Computed values

r2SCAN predicts that PtTiSr2O6 (space group I4/m) has a calculated smallest direct gap of 1.370 eV.

Experimentally, PtAs2 (Pa-3) has a formation enthalpy of -176 kJ/mol (give or take 0.051, at 298 K, from decomposition pressures by torsion effusion). r2SCAN gives sperrylite (PtAs2) (remark: doubtful: it includes the strain energy of another functional's geometry) a formation enthalpy of -0.59 eV/atom.

r2SCAN gives a (11-20) slab of ordered Ga0.75Al0.25As0.75Sb0.25 (space group R3m) (d_slab = 8.2 Å) a calculated smallest direct gap of 1.549 eV.

r2SCAN predicts that Sb substituting for Nb (next to 2 C and 4 N) in TiNb3C2N2 (space group I4/mmm) (1 in 12) has a lattice parameter a of 4.444 Å, a unit-cell parameter c of 8.836 Å, a mean distance between the dopant and its 6 nearest neighbours of 2.222 Å and a change in average atomic volume of 1.811 %.

r2SCAN gives the Vac_As^{×} defect (site 3 of 3) in ordered In0.75Ga0.25P0.5As0.5 (space group P-4m2) (32-site supercell) a mean radial shift ⟨Δr⟩ of the defect's first neighbours (negative if inward) of -0.203 Å and a maximum host-atom displacement of 0.916 Å.

r2SCAN+rVV10 predicts that the Zn_Al defect (site 1 of 4) in Al2GaAsSb2 (space group P3m1) (1/16 substitution) has a calculated largest gap near EF of 0.297 eV and a calculated ε(lowest unoccupied) − ε(highest occupied) of 0.000 eV.

LDA predicts that Sn2In7Ag3 (space group P3m1) has a density of states within about 0.4 eV of the Fermi energy of 0.388 states/eV per atom.

PBEsol predicts that the Sn_Si defect (next to 2 Ge and 2 Si) in ordered Ge0.375Si0.625 (space group P-4m2) (1/20 substitution) has a calculated largest gap near EF of 0.328 eV and a calculated ε(lowest unoccupied) − ε(highest occupied) of 0.328 eV.

r2SCAN predicts that a neutral Zn-on-Ag antisite in MgAgZn2 (space group I-4m2) (32-atom cell, from the pure elements) has a defect formation enthalpy ΔHf of 0.27 eV.

r2SCAN gives the Sn_Al defect in MoSi2-type AlAu2 (1/16 substitution) a lattice parameter a of 3.371 Å, a unit-cell parameter c of 8.762 Å, a mean distance between the dopant and its 14 nearest neighbours of 3.035 Å and a change in average atomic volume of 1.318 %.

r2SCAN predicts that Ta substituting for Sc in ScNi2P2 (space group P-3m1) (1 in 6) has a substitutional energy of 1.51 eV.

r2SCAN+D3(BJ) gives a neutral Sb vacancy (site 1 of 6) in BiInSb6Te12 (space group P1) (40-atom cell) a calculated largest gap near EF of 0.220 eV and a calculated ε(lowest unoccupied) − ε(highest occupied) of 0.000 eV.

HISS gives the (11-20) surface of CaCdPH (space group P63mc) (4.2 Å film) an E_vac − E_CBM of 2.25 eV.

MACE-MPA-0 (machine-learned potential) predicts that a (10-10) slab of CoKCl3 (space group P6_3/mmc) (d_slab = 17.7 Å) has a surface energy per unit area of 0.11 J m⁻².

r2SCAN predicts that a neutral Si vacancy in Mg2GeSiO6 (space group P21/c) (40-atom cell) has a mean radial shift ⟨Δr⟩ of the defect's first neighbours (negative if inward) of 0.184 Å and a maximum host-atom displacement of 0.312 Å.

HSE06 gives a (101) film of Au2In (about 9 Å thick, with Sn for the outermost In) a work function Φ of 4.63 eV.